DFT results

With DFT (PBEsol), we obtain for the TiZrO4(100) surface (#119) (3.9 Å film) a conduction band minimum below the vacuum level of 3.6 eV.

Calculations on ScTaPb2Ge2 (C2) with DFT (PBE) yield an average distance between Ge and its 10 nearest neighbours of 3.072 angstrom and an average distance between Pb and its 10 nearest neighbours of 3.087 angstrom.

With rev-vdW-DF2, we obtain for As substituting for S (next to 3 Ta) in TaMoS2Se2 (P3m1) (1 in 8) (remark: doubtful: it includes the strain energy of another functional's geometry) a ΔE_sub of 2.5 eV.

Calculations on a neutral Si monovacancy in zinc-blende SiSn (32-atom cell) with DFT (PBEsol) yield a mean outward relaxation of the nearest neighbours around the defect of -0.283 angstrom and a maximum host-atom displacement Δr_max of 0.283 angstrom.

Calculations on MnGe (P213) with DFT (PBE) yield a maximum local spin moment of 2.168 μB. In the lab, it shows an ordered moment of 1.81 μB (B20, for Mn, neutron powder diffraction).

With DFT (PBEsol), we obtain for a neutral H vacancy (site 2 of 2) in H2CdGeO4 (Pm) (32-atom cell) a net magnetic moment of the simulation cell (spin only) of 0.974 μB and a maximum local spin moment of 0.244 μB.

Calculations on a 2D sheet of 3R-MoS2 (#160) (3 layers) with PBE+D3(BJ) (remark: doubtful) yield an ionization energy of 5.2 eV. In the lab, MoS2 (2H monolayer, P63/mmc) shows an ionisation energy of 6.02 eV (monolayer, UPS).

Calculations on SnZrSrBaO6 (#216) with rigid-ion Morse (force field) yield a B0 of 166 GPa.

Calculations on the HgCd2S2Se(11-20) surface (#156) (6.4 Å film) with RPBE yield a conduction band minimum below the vacuum level of 3.8 eV.

With PBE+D3(BJ), we obtain for the Te-I(0001) surface (9.9 Å film) a work function φ of 4.4 eV. Experiment gives Te (A8, P3121) a work function of 4.76 eV (photoelectric).

With HSE06 hybrid DFT, we obtain for the Cs2GeCl6(111) surface (#225) (17.7 Å film) an ionization energy of 7.5 eV.

With TPSS, we obtain for N substituting for O (site 1 of 3) in CuSn5O6 (P4mm) (16.7% N) a near-Fermi-level density of states (DOS, window half-width ≈ 0.4 eV) of 0.188 states/eV per atom.

With rigid-ion Morse (force field), we obtain for the (100) surface of ZrO2 (P42/nmc) (7.2 Å film) (remark: doubtful) an E_surf of 2.4 J/m^2. In the lab, ZrO2 (tetragonal, P42/nmc) shows a mean surface energy of 0.9 J/m² (nanostructure, surface enthalpy, nanocrystalline samples, area from XRD crystallite size, oxide melt solution calorimetry).

Calculations on AlInZnO4 (#74) with PBE+D3(BJ) yield an electron effective mass m* of 0.26 m_0.

Calculations on Ta3S4 (#12) with DFT (PBE) yield a near-Fermi-level density of states (DOS, window half-width ≈ 0.4 eV) of 0.434 states/eV per atom.

Calculations on the CuMnAl2(110) surface (#123) (6.0 Å film) with optB88-vdW yield a work function φ of 4.5 eV.

With DFT (PBEsol), we obtain for Cl incorporated on the B sublattice in YB2C2 (#127) (1 in 16) a near-Fermi-level density of states (DOS, window half-width ≈ 0.4 eV) of 0.153 states/eV per atom.

With SevenNet-l3i5 (machine-learned potential), we obtain for a neutral O self-interstitial in Cu2O (#224) (24-atom cell, O-rich) an energy of formation of 0.0 eV.

With PET-OMat-S (machine-learned potential), we obtain for the (100) surface of CeNi2As2 (I4/mmm) (8.0 Å film) an E_surf of 1.1 J/m^2.

Calculations on AlB2-type HfB2 (#191) with rSCAN yield a near-Fermi-level density of states (DOS, window half-width ≈ 0.4 eV) of 0.095 states/eV per atom.

Calculations on the (11-20) surface of HgMg3S2Se2 (P3m1) (10.4 Å film) with r2SCAN+D3(BJ) yield a theoretical E_gap of 2.1 eV.

Calculations on a neutral Ba vacancy (site 2 of 2) in RbKBa6 (P-6m2) (24-atom cell, from the pure elements) with SevenNet-l3i5 (machine-learned potential) yield an energy of formation of 0.1 eV.

With DFT (PBE), we obtain for a 2D sheet of Pt2HfS6 a conduction band minimum below the vacuum level of 4.6 eV.

With SevenNet-l3i5 (machine-learned potential), we obtain for Au substituting for Sn (3-fold site) in Sn2SiS4 (P21/c) (1 in 8) (remark: doubtful: it includes the strain energy of another functional's geometry) a ΔE_sub of 1.6 eV.